Calculated properties

Q: What does PBEsol give for Y2O3 in P21/m (-0.75% biaxial strain in the (010) plane)?
A: The mh* (harmonic average over directions) is 1.156 m_e, the total energy per atom referenced to zero strain is 1.727 meV per atom and the average in-plane normal stress (+ tensile, − compressive) is -2.621 GPa.

Task: estimate the PBE result for Rb5PI2 in P4/mmm, no. 123.
Answer: mh* (harmonic average over directions) 1.968 m_e

Q: What does PBEsol give for TiZrHf2O8 in Pm, no. 6 (+1.5% biaxial strain in the (010) plane) (remark: doubtful)?
A: The mh* (harmonic average over directions) is 1.240 m_e.

Q: What does r2SCAN give for Al3In2B3N8 in Pm, no. 6?
A: The mh* (harmonic average over directions) is 0.623 m_e.

In the lab, NiLuSb (F-43m) shows a hole mass of 1.2 m_e (300 K, density-of-states mass).
Task: estimate the PBEsol result for half-Heusler NiLuSb in F-43m, no. 216 (remark: doubtful: the gap is so narrow that the bands may be inverted).
Answer: mh* (harmonic average over directions) 0.232 m_e

Task: estimate the PBEsol result for Ti2ZrO6 in C2, no. 5 (-0.75% biaxial strain in the (100) plane) (remark: doubtful).
Answer: mh* (harmonic average over directions) 1.984 m_e

Experimentally, WS2 (single layer, P63/mmc) has a hole mass of 0.4 m_e (monolayer, film, 110 K, ARPES).
Q: What does PBE give for WS2 in P63/mmc, no. 194?
A: The mh* (harmonic average over directions) is 0.621 m_e.

Q: What does rev-vdW-DF2 give for Ge2BiSb3Te8 in Cm (remark: doubtful: the gap is so narrow that the bands may be inverted)?
A: The mh* (harmonic average over directions) is 0.327 m_e.

Q: What does SCAN give for ordered Sn0.5Si0.5C in P63mc, no. 186?
A: The mh* (harmonic average over directions) is 0.462 m_e.

Task: estimate the LDA result for wurtzite MgTe (+1% uniaxial strain along [1-100]).
Answer: mh* (harmonic average over directions) 0.443 m_e

Q: What does PBEsol give for TaNbO5 in P2/m (+1.12% shear strain between [010] and [100]) (remark: doubtful)?
A: The mh* (harmonic average over directions) is 2.050 m_e.

Task: estimate the PBEsol result for Ga2InAlO6 in R3, no. 146 (remark: doubtful).
Answer: mh* (harmonic average over directions) 1.596 m_e

Task: estimate the LDA result for WTeO6 in P4/mmm (remark: doubtful).
Answer: mh* (harmonic average over directions) 1.423 m_e

Task: estimate the r2SCAN result for TiGeSi2O8 in Immm, no. 71 (+2% biaxial strain in the (100) plane).
Answer: mh* (harmonic average over directions) 1.643 m_e, total energy per atom referenced to zero strain 9.125 meV per atom and average in-plane normal stress (+ tensile, − compressive) 8.398 GPa

Q: What does r2SCAN give for PbY2Ta2O9 in I4/mmm (at 4 GPa)?
A: The mh* (harmonic average over directions) is 0.851 m_e.

Q: What does PBEsol give for ZnSnPAs in I212121?
A: The mh* (harmonic average over directions) is 0.068 m_e.